Calculated properties

* Pb5Ge4Si3 (P3m1): r2SCAN+SOC volume 28.7 Å³/atom
* SrPt₅ (P6/mmm), -2.4% biaxial strain in the (10-10) plane: CHGNet 0.3.0 (machine-learned potential) volume 19.1 Å³/atom; vs measured: unstrained SrPt5 (P6/mmm): volume = 18.35 Å³/atom (diffraction)
* La₃SnO (Imm2): BLYP volume 30.0 Å³/atom
* SiN2 (Pa-3), -1% uniaxial strain along [111]: DFT-r2SCAN volume 7.2 Å³/atom
* CdHgSSe (R3m): DFT-r2SCAN volume 27.4 Å³/atom
* La2SbTe (P4/mmm): MS0 volume 34.0 Å³/atom
* Cd₃Te₂Cl₂ (I2₁3): PBE0-1/3+SOC volume 30.7 Å³/atom
* SrBi₂ZrO₆ (R3): DFT-PBEsol volume 15.5 Å³/atom
* tausonite (strontium titanate): DFT (LDA) volume 11.5 Å³/atom; vs measured: volume = 11.91 Å³/atom (diffraction)
* Ga₅Al₂SbAs₆ (R3m), +1% uniaxial strain along [11-20]: DFT-r2SCAN volume 23.8 Å³/atom
* Ga₃AlBP₅ (R3m), -0.75% uniaxial strain along [11-20]: DFT-r2SCAN volume 18.6 Å³/atom
* strontium peroxide (Cmcm), +2.25% uniaxial strain along [001]: DFT-PBEsol volume 17.2 Å³/atom; vs measured: unstrained SrO2 (I4/mmm): volume = 13.76 Å³/atom (diffraction)
* Cu2HgGeS2Te2 (C2): DFT-PBEsol volume 23.4 Å³/atom
* Ca₄BiTe₂Br (I4/mmm), at 1.5 GPa: r2SCAN+D3(BJ)-ATM+SOC volume 30.5 Å³/atom
* ordered Sr₀.₇₅Ca₀.₂₅S (Cmmm): DFT-r2SCAN volume 26.5 Å³/atom
* Bi3SbS4Te2 (Pm): rVV10 volume 29.4 Å³/atom
* Mg₃Hf₄Zr₂ (P1̄), at 4 GPa: SG4 volume 21.3 Å³/atom
* CsRbCd2P2 (P4mm), +0.8% biaxial strain in the (001) plane: DFT-PBEsol volume 28.0 Å³/atom
* Pt₃Ge₂ (Cmcm): PET-OMat-S (machine-learned potential) volume 16.6 Å³/atom; vs measured: Pt3Ge2 (Pnma): volume = 15.83 Å³/atom (diffraction)
* TiW (Imma): rVV10 volume 16.6 Å³/atom
* beta-zirconium molybdate, -1% uniaxial strain along [100]: DFT-r2SCAN volume 13.1 Å³/atom; vs measured: unstrained ZrMo2O8 (C2/c): volume = 13.00 Å³/atom (diffraction)
* NaCl-type tin monophosphide: DFT-r2SCAN volume 21.4 Å³/atom
* fluorite-type AuIn₂: PBEsol+D3 volume 22.6 Å³/atom; vs measured: volume = 22.91 Å³/atom (diffraction)
* β-strontium cyanamide (R3̄m): DFT-HSE06 volume 17.3 Å³/atom; vs measured: volume = 17.12 Å³/atom (293 K, diffraction)